Computed values

| Compound | Symmetry | System | Method | Remark | Result | lab value |
|---|---|---|---|---|---|---|
| nickel palladium silicide (NiPd₅Si₃) | Amm2 | - | PBEsol | doubtful | modulus of rigidity (Hill average) 45.21 GPa; Young's modulus (Voigt–Reuss–Hill average) 126.0 GPa; VRH Poisson's ratio 0.394; polycrystalline longitudinal sound velocity 5.279 km/s; speed of sound (shear waves, polycrystal) 2.210 km/s; Debye temperature Θ_D from the average sound velocity 312.9 K | - |
| CaMgIn intermetallic | Pnma | (001) facet, film 8.7 angstroms in thickness | r2SCAN | - | surface energy σ 0.8 J m-2 | - |
| (001)-oriented monoclinic lanthanum tantalate surface | P2₁/c | film 11.5 angstroms in thickness | HSE06 | - | ionization potential 6.7 eV | - |
| V5RuFe4 | P4/mmm | (110) surface, 8.1 Å film | MACE-MPA-0 (machine-learned potential) | - | surface energy σ 2.2 J m-2 | - |
| nickel monoboride | Cmcm | lithium substituting for nickel, 1 out of 12 | r2SCAN | - | a 2.906 Å; lattice parameter b 7.356 Å; c lattice constant 2.966 Å; average distance from the dopant site to its 7 nearest neighbors 2.200 Å; volume change per atom 0.360 % | - |
| AgIn4 | I4/m | (110) surface, 9.8 Å film | optB88-vdW | doubtful: the k-mesh, or the interpolation on it, may be too coarse | electronic DOS in a window of about ±0.2 eV centered on the Fermi energy 0.475 states/eV per atom | - |
| epsilon-indium monoselenide | P-6m2 | nanosheet, 2L | optB88-vdW | - | hole effective mass (harmonic mean over directions) 2.353 m_e | - |
| strontium pyrovanadate | C2/m | tantalum substituting for vanadium, 1 out of 6 | HSE06 | - | a 7.567 Å; lattice parameter b 9.814 Å; c lattice constant 5.089 Å; average distance from the dopant site to its 4 nearest neighbors 1.844 Å; volume change per atom 1.911 % | - |
| Sr4PSe2 | Cmcm | S substituting for P, 1 in 6 | TM | doubtful: it includes the strain energy of another functional's geometry | energy of substitution -1.1 eV | - |
| Y2Sb | I4/mmm | - | LDA | - | electronic DOS in a window of about ±0.4 eV centered on the Fermi energy 1.095 states/eV per atom | - |
| HfNiAl intermetallic | P-62m | (10-10) facet, film 17.7 angstroms in thickness | PBEsol | - | E_vac − E_F 4.0 eV | - |
| Hf₃Mn₂Pd intermetallic | P4/mmm | - | PBEsol | - | volume 16 Å3/atom | - |
| (010)-oriented calcium peroxide surface | C2/c | film 5.3 angstroms in thickness | WC | - | ionization potential 2.8 eV | - |
| CaZn2Sb2 | P-3m1 | (10-11) surface, 10.2 Å film | LDA | - | conduction band minimum below the vacuum level 3.9 eV | - |
| vanadium molybdenum chromium nitride (VMo₂CrN₄) | P-6m2 | titanium substituting for molybdenum, 1 out of 8 | r2SCAN | - | electronic DOS in a window of about ±0.4 eV centered on the Fermi energy 0.447 states/eV per atom | - |
| (100)-oriented Cd₅STe₄ surface | I-4m2 | film 6.8 angstroms in thickness | r2SCAN | - | ionization potential 5.5 eV | - |
| Ag₄TeSe₅ | I4/m | chlorine substituting for selenium (next to 5 Ag and 1 Te), 1 out of 15 | PBEsol | - | energy of substitution -0.6 eV | - |
| (100)-oriented trinickel boride surface | Cmcm | film 4.1 angstroms in thickness | PBEsol | - | electronic DOS in a window of about ±0.2 eV centered on the Fermi energy 1.307 states/eV per atom | - |
| SrLa₂ intermetallic | I4/mmm | (110) facet, film 5.3 angstroms in thickness | r2SCAN+SOC | doubtful | electronic DOS in a window of about ±0.2 eV centered on the Fermi energy 1.706 states/eV per atom | - |
| yttrium iron phosphide (YFe₄P₁₂) | Im-3 | - | PBEsol | - | VRH Poisson's ratio 0.217 | - |
| Mg₄IrCu₂ intermetallic | - | (0001) slab, thickness ≈ 14 Å, indices referred to the ordered cell, In substituted for the outermost Mg | vdW-DF-cx | - | electronic DOS in a window of about ±0.2 eV centered on the Fermi energy 0.461 states/eV per atom | - |
| Sr2PdGe2 | C2/m | (010) surface, 8.8 Å film | vdW-DF3-opt2 | doubtful: it includes the strain energy of another functional's geometry | surface energy σ 0.9 J m-2 | - |
| KZn₂BO₃Br₂ | R32 | arsenic substituting for oxygen, 1 out of 12 | HSE06 | - | avg. dopant–NN distance 2.031 Å; volume change per atom 0.542 % | - |
| Co2FeSi | Pm-3m | - | r2SCAN | - | electronic DOS in a window of about ±0.4 eV centered on the Fermi energy 0.392 states/eV per atom; DOS spin polarization near E_F -30.06 %; maximum atom-resolved spin moment 3.174 Bohr magnetons | Co2FeSi (L2_1 full Heusler, Fm-3m): ordered moment 2.6 μB (for Fe, 300 K, XMCD at L2) |